First-principles data

HSE06@PBE run on MgZnO2 (P3m1) finished: calculated smallest direct gap = 3.395 eV [experiment: MgZnO2 (alloy, P63mc): band gap 4.5 eV (film)]
HSE06@PBE run on AlGaO3 (R3c) finished: calculated smallest direct gap = 5.763 eV [experiment: AlGaO3 (alloy, R-3c): band gap 6.45 eV (film, XPS energy-loss onset)]
HSE06@PBE run on InGa2AlO6 (R3) finished: calculated smallest direct gap = 4.091 eV
r2SCAN+D3(BJ)-ATM+SOC run on GaAl2Sb3 (P3m1), (10-10)-plane biaxial strain: +0.8% finished: calculated smallest direct gap = 0.677 eV
DFT-HSE06 run on SiGe3O8 (C2) finished: calculated smallest direct gap = 5.796 eV
PBE+D3 run on Zn5S3Se2 (R3m), +2.4% uniaxial strain along [1-100], other dimensions held finished: calculated smallest direct gap = 1.834 eV
GFN1-xTB (tight binding) run on WMoS4 (P-6m2) (remark: doubtful: it relaxed to a cell whose proportions differ from the given one's by over 8%) finished: calculated smallest direct gap = 1.124 eV [experiment: Mo0.5W0.5S2 (alloy, 2H, P63/mmc): smallest direct gap 1.94 eV (80 K, reflectance spectroscopy)]
GW (G0W0@PBE) run on lithium zirconium nitride (Li2ZrN2) (P-3m1) finished: calculated smallest direct gap = 3.272 eV
HSE06@PBE run on β-GaS (P63/mmc), +3% biaxial strain in the (0001) plane finished: calculated smallest direct gap = 1.793 eV [experiment: unstrained GaS (P63/mmc): smallest direct gap 2.92 eV (modulated reflectance at room temperature)]
PBE+D3(BJ) run on AlSb (F-43m), -0.8% uniaxial strain along [110] finished: calculated smallest direct gap = 1.516 eV [experiment: unstrained AlSb (zincblende, F-43m): smallest direct gap 2.22 eV (298 K, electroreflectance)]
GFN1-xTB (tight binding) run on anatase (titanium dioxide), (001)-plane biaxial strain: +3% finished: calculated smallest direct gap = 1.675 eV [experiment: unstrained TiO2 (anatase, I41/amd): smallest direct gap 3.98 eV (experiment quoted from earlier work)]
PBE+D3(BJ) run on AgAlH4 (I4_1/a), fixed NaAlH4 cell finished: calculated smallest direct gap = 1.101 eV
MS2 run on carbon dioxide (CO2) (P6_222) finished: calculated smallest direct gap = 7.209 eV
DFT-r2SCAN run on InAg7O4 (R-3m) finished: calculated smallest direct gap = 0.896 eV
DFT-PBE run on Pb2AlTaO6 (P4/mmm) finished: calculated smallest direct gap = 1.561 eV
DFT-PBE run on W2MoS5Se, atomically thin sheet, uniaxially strained by -1% along a shortest lattice vector finished: calculated smallest direct gap = 1.789 eV
r2SCAN+D3(BJ)-ATM run on zinc hexafluorostannate (ZnSnF6) (Pm), (100) in-plane biaxial strain of +2%, no out-of-plane cell relaxation finished: calculated smallest direct gap = 2.463 eV
GW (G0W0@PBE) run on zinc-blende CdS (F-43m), at 8 GPa finished: calculated smallest direct gap = 2.192 eV [experiment: CdS (zincblende, F-43m) at ambient pressure: band gap 2.53 eV]
DFT-PBEsol run on rock-salt thallium(I) bromide (Fm-3m), uniaxial [001] strain of +1.2% finished: calculated smallest direct gap = 1.872 eV [experiment: unstrained TlBr (Pm-3m): smallest direct gap 3.05 eV (optical)]
PBE0@PBE run on Sr3PbF8 (Pm-3m), on the lattice of Ca3PbF8 finished: calculated smallest direct gap = 7.875 eV
DFT-HSE06 run on PZT 50/50 (Pb2ZrTiO6) (Pmm2), (001)-plane biaxial strain: -1% finished: calculated smallest direct gap = 3.621 eV
DFT-r2SCAN run on beta-molybdenum disilicide finished: calculated smallest direct gap = 0.688 eV
optB86b-vdW run on Ge3Si3N8 (Imm2), +2% biaxial strain in the (001) plane finished: calculated smallest direct gap = 2.096 eV
DFT (LDA) run on Sb4Se3Te3, sheet, +1.5% biaxial strain in its plane finished: calculated smallest direct gap = 0.602 eV
DFT-PBEsol run on natroxalate (NaCO2), ε = +1% along [010], all other strain components zero finished: calculated smallest direct gap = 3.372 eV
HSE06@PBE run on chalcopyrite MgSnAs2 (I-42d) finished: calculated smallest direct gap = 1.163 eV
DFT (LDA) run on Y2ScAlO6 (P-6m2), (0001)-plane biaxial strain: +0.5% finished: calculated smallest direct gap = 3.088 eV
HSE06@PBE run on SnPtS2Se2 (P2/m) finished: calculated smallest direct gap = 1.075 eV
GW (G0W0@PBE) run on KTlBr2 (P-3m1) finished: calculated smallest direct gap = 4.935 eV
DFT-PBEsol run on orthorhombic lanthanum yttrium oxide, Pna2_1 starting structure finished: calculated smallest direct gap = 4.477 eV
HSE06@PBE run on Al6Sb5As (Pm) finished: calculated smallest direct gap = 1.353 eV
DFT-HSE06 run on VCoSi (F-43m) finished: calculated smallest direct gap = 1.940 eV